Calculated properties

compound & space group & case & theory & calculated smallest direct gap [eV] & expt. \\
\hline
Li$_5$Cl$_4$F & R$\bar{3}$m, No. 166 & - & DFT (LDA) & 5.223 & - \\
Al$_2$MgGeN$_4$ & I$\bar{4}$2m, No. 121 & +1.5% biaxial strain in the (100) plane & TASK & 4.639 & - \\
CsCl$_3$ & R$\bar{3}$m, No. 166 & on the lattice of CsBr3 & DFT-HSE06 & 4.074 & - \\
half-Heusler ScPtSb & F-43m & -1% biaxial strain in the (110) plane & DFT (LDA) & 0.649 & - \\
Mg2CdZnTe4 & Cm & +0.75% uniaxial strain along [010] & DD-RSH-CAM & 2.722 & - \\
monoclinic ZrO2 & P21/c & at 5 GPa & HSE03 & 5.183 & ZrO2 (monoclinic, P21/c) at ambient pressure: smallest direct gap 5.3 eV (electron energy loss spectroscopy) \\
Sc2InN3 & P-3m1 & at 2 GPa & r²SCAN0 & 4.331 & - \\
NH$_4$At & Imm2, No. 44 & +2% biaxial strain in the (001) plane & PBEsol+D3 & 3.346 & - \\